When SrCaTe2 (R3m) is calculated with PBEsol on HSE06 bands + SOC, the electron mobility at 300 K (mean over directions) is 40.65 cm²/(V s), the electron mobility at 300 K (in the basal plane) is 46.85 cm²/(V s), the electron mobility at 300 K (along c) is 28.23 cm²/(V s), the hole mobility at 300 K (mean over directions) is 38.42 cm²/(V s), the hole mobility at 300 K (in the basal plane) is 34.83 cm²/(V s) and the hole mobility at 300 K (along c) is 45.61 cm²/(V s).
We ran PBEsol on HSE06 bands + SOC on InGaSSe (P3m1) ((0001) plane strained biaxially by -1.5%) and found that its electron mobility at 300 K (mean over directions) is 533.0 cm²/(V s), its electron mobility at 300 K (in the strained plane, on average) is 502.3 cm²/(V s), its electron mobility at 300 K (normal to the strained plane) is 594.5 cm²/(V s), its hole mobility at 300 K (mean over directions) is 65.78 cm²/(V s), its hole mobility at 300 K (in the strained plane, on average) is 22.16 cm²/(V s) and its hole mobility at 300 K (normal to the strained plane) is 153.0 cm²/(V s).
When GaAlB2N4 (Amm2) ((001) plane strained biaxially by -0.75%) is calculated with PBEsol on HSE06 bands + SOC, the electron mobility at 300 K (mean over directions) is 316.3 cm²/(V s), the electron mobility at 300 K (in the strained plane, on average) is 209.3 cm²/(V s), the electron mobility at 300 K (normal to the strained plane) is 530.3 cm²/(V s), the hole mobility at 300 K (mean over directions) is 154.6 cm²/(V s), the hole mobility at 300 K (in the strained plane, on average) is 179.5 cm²/(V s) and the hole mobility at 300 K (normal to the strained plane) is 104.7 cm²/(V s).
When AlB2N3 (Cm) is calculated with PBEsol on HSE06 bands + SOC, the electron mobility at 300 K (mean over directions) is 97.17 cm²/(V s), the electron mobility at 300 K (in the strained plane, on average) is 103.7 cm²/(V s) and the electron mobility at 300 K (normal to the strained plane) is 84.21 cm²/(V s).
Measurements on InGa2N3 (alloy, P63mc) find an electron mobility of 30 cm²/(V s) (film, doped, 300 nm, 1.7e+19 carriers per cm³, in the basal plane, 295 K, Hall mobility, mid-infrared optical Hall effect). We ran PBEsol on HSE06 bands + SOC on InGa2N3 (I-4m2) (uniaxial [001] strain of -1.5%) and found that its electron mobility at 300 K (mean over directions) is 2293 cm²/(V s), its electron mobility at 300 K (along the stress) is 2398 cm²/(V s), its electron mobility at 300 K (across the stress, on average) is 2240 cm²/(V s), its hole mobility at 300 K (mean over directions) is 95.16 cm²/(V s), its hole mobility at 300 K (along the stress) is 85.73 cm²/(V s) and its hole mobility at 300 K (across the stress, on average) is 99.88 cm²/(V s).
When ScAlN2 (P4/mmm) ((001) plane strained biaxially by +0.8%) is calculated with PBEsol on HSE06 bands + SOC, the electron mobility at 300 K (mean over directions) is 291.9 cm²/(V s), the electron mobility at 300 K (in the strained plane, on average) is 406.9 cm²/(V s), the electron mobility at 300 K (normal to the strained plane) is 61.91 cm²/(V s), the hole mobility at 300 K (mean over directions) is 177.6 cm²/(V s), the hole mobility at 300 K (in the strained plane, on average) is 215.4 cm²/(V s) and the hole mobility at 300 K (normal to the strained plane) is 101.8 cm²/(V s).
We ran PBEsol on HSE06 bands + SOC on B3P2Sb (P3m1) ((0001) plane strained biaxially by +0.75%) and found that its electron mobility at 300 K (mean over directions) is 673.8 cm²/(V s), its electron mobility at 300 K (in the strained plane, on average) is 714.8 cm²/(V s), its electron mobility at 300 K (normal to the strained plane) is 591.9 cm²/(V s), its hole mobility at 300 K (mean over directions) is 1937 cm²/(V s), its hole mobility at 300 K (in the strained plane, on average) is 2578 cm²/(V s) and its hole mobility at 300 K (normal to the strained plane) is 655.4 cm²/(V s).
When ScInAl2N4 (C2/m) ((001) plane strained biaxially by +2%) is calculated with PBEsol on HSE06 bands + SOC, the electron mobility at 300 K (mean over directions) is 139.4 cm²/(V s), the electron mobility at 300 K (in the strained plane, on average) is 177.0 cm²/(V s), the electron mobility at 300 K (normal to the strained plane) is 64.41 cm²/(V s), the hole mobility at 300 K (mean over directions) is 58.54 cm²/(V s), the hole mobility at 300 K (in the strained plane, on average) is 58.42 cm²/(V s) and the hole mobility at 300 K (normal to the strained plane) is 58.77 cm²/(V s).
We ran PBEsol on HSE06 bands + SOC on AlB3N4 (Cm) (-0.8% uniaxial strain along [100]) (remark: doubtful) and found that its electron mobility at 300 K (mean over directions) is 56.19 cm²/(V s) and its electron mobility at 300 K (across the stress, on average) is 51.85 cm²/(V s).
We ran PBEsol on HSE06 bands + SOC on half-Heusler NbIrGe (F-43m) (-1.5% uniaxial strain along [111]) and found that its electron mobility at 300 K (mean over directions) is 730.6 cm²/(V s), its electron mobility at 300 K (along the stress) is 715.1 cm²/(V s), its electron mobility at 300 K (across the stress, on average) is 738.3 cm²/(V s), its hole mobility at 300 K (mean over directions) is 131.8 cm²/(V s), its hole mobility at 300 K (along the stress) is 129.6 cm²/(V s) and its hole mobility at 300 K (across the stress, on average) is 132.9 cm²/(V s).
We ran PBEsol on HSE06 bands + SOC on beryllium monosulfide (P4_2/mnm) (uniaxial [001] strain of -0.5%) and found that its electron mobility at 300 K (mean over directions) is 389.3 cm²/(V s), its electron mobility at 300 K (along the stress) is 349.2 cm²/(V s), its electron mobility at 300 K (across the stress, on average) is 409.3 cm²/(V s), its hole mobility at 300 K (mean over directions) is 112.6 cm²/(V s), its hole mobility at 300 K (along the stress) is 78.67 cm²/(V s) and its hole mobility at 300 K (across the stress, on average) is 129.5 cm²/(V s).
In the lab, ZnSiP2 (I-42d) shows an electron mobility of 100 cm²/(V s) (n-type, 1e17-1e18 cm-3). In the lab, unstrained ZnSiP2 (I-42d) shows a hole mobility of 25 cm²/(V s) (295 K). When chalcopyrite zinc silicon diphosphide (I-42d) ((001) plane strained biaxially by +1.5%) is calculated with PBEsol on HSE06 bands + SOC, the electron mobility at 300 K (mean over directions) is 559.9 cm²/(V s), the electron mobility at 300 K (in the strained plane, on average) is 718.1 cm²/(V s), the electron mobility at 300 K (normal to the strained plane) is 243.5 cm²/(V s) and the hole mobility at 300 K (in the strained plane, on average) is 478.8 cm²/(V s).